DFT results

1. Li4WO4 in I4/m, #87, (101) slab, 5.9 Å film: DFT (PBE) electron affinity (EA) 2.27 eV
2. MgHg2Zn3O6 in C2, #5: MACE-MPA-0+D3(BJ) (machine-learned potential) vt (polycrystal) 1.874 km s⁻¹, Debye temperature (elastic) 263.0 K
3. B2 RuTi in Pm-3m, #221, (110) slab, 8.7 Å film: revPBE (remark: doubtful: it includes the strain energy of another functional's geometry) surface energy γ 2.46 J m-2
4. tetragonal rutile tin dioxide, Ge on the Sn site, 1 in 8: DFT (PBEsol) energy of substitution 0.39 eV
5. Al3Zn in Pm-3m, #221, (111) slab, 13.9 Å film: DFT (PBE) average distance from each atom to its closest neighbor 2.828 Å, film thickness (nucleus to nucleus) 11.76 Å, shortest interatomic contact 2.818 Å
6. B2 CoFe in Pm-3m, #221, (110) slab, 10.0 Å film: DFT (PBE) vacuum work function 4.85 eV
7. MgZnO2 in P4/mmm, #123: DFT-LDA mean atomic volume 9.2 Å^3/atom
8. WSiC2 in P63mc: r2SCAN meta-GGA density of states within about 0.4 eV of the Fermi energy 0.370 states/eV per atom
9. Sn2GeSiO8 in Cmm2, #35, neutral O self-interstitial, 48-atom cell: HSE06@PBE calculated maximum gap around the Fermi energy 3.477 eV, calculated gap between the highest occupied and lowest unoccupied levels 3.477 eV
10. lutetium nickel borocarbide (LuNi2B2C) in I4/mmm, #139: WC density of states within about 0.2 eV of the Fermi energy 0.477 states/eV per atom
11. Heusler NbRu2Al, Ta on the Nb site, 1 in 8: MS2 (remark: doubtful: it includes the strain energy of another functional's geometry) energy of substitution -0.38 eV
12. Sn2S3Se in Pm, #6, nanosheet, 1 layer: r2SCAN+rVV10 harmonic mean of the directional hole effective masses 0.467 m_e
13. W2Mo in P-3m1, #164, neutral W-on-Mo antisite, 27-atom cell, Mo-rich: r2SCAN+SOC (remark: doubtful: it includes the strain energy of another functional's geometry) defect formation energy -0.02 eV
14. KMnFeAs2 in Cmme, #67, (110) slab, 4.9 Å film: DFT-LDA (remark: doubtful: it includes the strain energy of another functional's geometry) surface energy γ 1.25 J m-2
15. ZrSnS4 in Imma: DFT-LDA lattice parameter along the a axis 7.196 Å, b-axis length 7.216 Å, c lattice constant 10.34 Å, density 4.185 g/cm^3, average distance from each atom to its closest neighbor 2.535 Å, shortest interatomic contact 2.532 Å
16. PbFCl-type barium hydride chloride, (100) slab, 8.8 Å film: rSCAN electron affinity (EA) 1.11 eV
17. Ga2CS in R3m, (11-20) surface, 8.8 Å film: PBE+D3(BJ) valence band maximum below the vacuum level 5.02 eV
18. 2H-TaS2 in P63/mmc, sheet, 2 layers: DFT (PBE) vacuum work function 6.03 eV [observed: TaS2 (P63/mmc): work function = 5.6 eV]
19. 1T-tin diselenide, Sb on the Sn site, 1 in 9: PBE+D3(BJ) lattice parameter along the a axis 3.838 Å, c lattice constant 6.026 Å, average distance from the dopant site to its 6 nearest neighbors 2.769 Å, per-atom volume change ΔV/V0 0.349 %
20. FeB-type MnB in Pnma, (001) surface, 4.1 Å film: rev-vdW-DF2 (remark: doubtful) net spin moment 0.50 μB/atom
21. Ga2AlN3 in Imm2, #44, Ti on the Ga site, 1 in 10: PBE0+D3(BJ) calculated maximum gap around the Fermi energy 2.690 eV, calculated gap between the highest occupied and lowest unoccupied levels 1.897 eV, net spin magnetization integrated over the cell 1 μ_B, maximum spin magnetic moment on a single atom 0.667 μ_B [observed: Ga2AlN3 (alloy, P63mc): band gap = 4.09 eV (film, photoluminescence peak)]
22. Pd3Pt2NiGe3 in Pm: r2SCAN meta-GGA formation enthalpy -0.46 eV per atom
23. L12 TiPt3 in Pm-3m: DFT (PBEsol) lattice parameter along the a axis 3.898 Å, density 17.75 g/cm^3, average distance from each atom to its closest neighbor 2.756 Å, shortest interatomic contact 2.756 Å [observed: a = 3.916 Å (experimental value quoted from earlier literature)]
24. rhombohedral antimony, (10-11) slab, 10.8 Å film: PET-OMAD-S (machine-learned potential) surface energy γ 0.33 J m-2